DFT results

* CaMgSi (space group F-43m, No. 216): DD-r²SCANH theoretical band gap 1.23 eV; vs experiment: CaMgSi (Pnma): band gap = 0.26 eV (photoemission)
* K4Hf3Se14 (space group C2/c, No. 15): r²SCAN+rVV10 energy of formation -1.13 eV/atom
* OsSeS (space group Pmn21, No. 31): r²SCAN energy of formation -0.34 eV/atom
* half-Heusler CaAuBi: r²SCAN volume 27.5 Å³/atom; vs experiment: volume = 26.80 Å³/atom (diffraction)
* orthorhombic RbCaF3: r²SCAN electronic permittivity by r2SCAN 2.09
* Ruddlesden-Popper Sr2SnO4 (space group I4/mmm): r²SCAN+rVV10 volume 14.7 Å³/atom
* TbFeC2 (space group Amm2): r²SCAN shear modulus 95.8 GPa, Young's modulus 239 GPa
* BaGeP2S6 (space group P21): r²SCAN+rVV10 lowest optical vibration at Γ 50 cm⁻¹, highest vibration at Γ, with the longitudinal shift 625 cm⁻¹, least principal static permittivity 9.24
* SrPo2Te2 (space group P4/nmm, No. 129), no spin: r²SCAN theoretical band gap 0.00 eV
* La2O(IO3)(IO4) (space group Pca21): r²SCAN+D4 lowest optical vibration at Γ 36 cm⁻¹, highest vibration at Γ, with the longitudinal shift 800 cm⁻¹, least principal static permittivity 14.87
* RbAuC4 (space group P6/mmm): r²SCAN+rVV10 density 5.21 g/cm³, energy above competing phases -2 meV/atom, cohesive energy 6.02 eV/atom, states at Fermi level 0.20 per eV per atom
* NaAsF6 (space group Fm-3m, No. 225): HSE06 theoretical least direct gap 8.11 eV
* SrHfN2 (space group P4/nmm, No. 129): HSE06 net moment 0.00 μB/atom
* In(ClO2)3 (space group R32): r²SCAN theoretical band gap 2.30 eV
* KAuS (space group Cmcm, No. 63): r²SCAN+rVV10 (remark: without LO-TO splitting) top optical phonon 331 cm-1
* CsCl-type RhBe: r²SCAN logarithmic mean energy of the phonons that couple in r2SCAN 22.5 meV, London penetration depth without defects 26 nm, coherence length without defects in r2SCAN 4168 nm, product of λ and the phonons' mean square energy in r2SCAN 308 meV²
* Cs2Na4WO6 (space group P-3m1): r²SCAN net moment 0.00 μB/atom
* NbSCl (space group P63mc): r²SCAN+rVV10 density 4.57 g/cm³, energy above competing phases 57 meV/atom, cohesive energy 5.15 eV/atom
* Sc16O21 (space group P-1, No. 2): r²SCAN energy of formation -3.60 eV/atom
* CsTlWO4 (space group P-1, No. 2): r²SCAN static permittivity 12.1
* LaI (space group R-3m, No. 166): r²SCAN+rVV10 net moment 0.00 μB/atom
* LiIr2Sb (space group Fm-3m): r²SCAN density 14.58 g/cm³, energy above competing phases 103 meV/atom, cohesive energy 4.83 eV/atom, states at Fermi level 0.48 per eV per atom
* Sr3O(O2)2 (space group C2/m, No. 12): r²SCAN static permittivity 16.0
* Ni4Sn3P9 (space group R3, No. 146): r²SCAN root-mean-square Fermi velocity 1.99 10⁵ m/s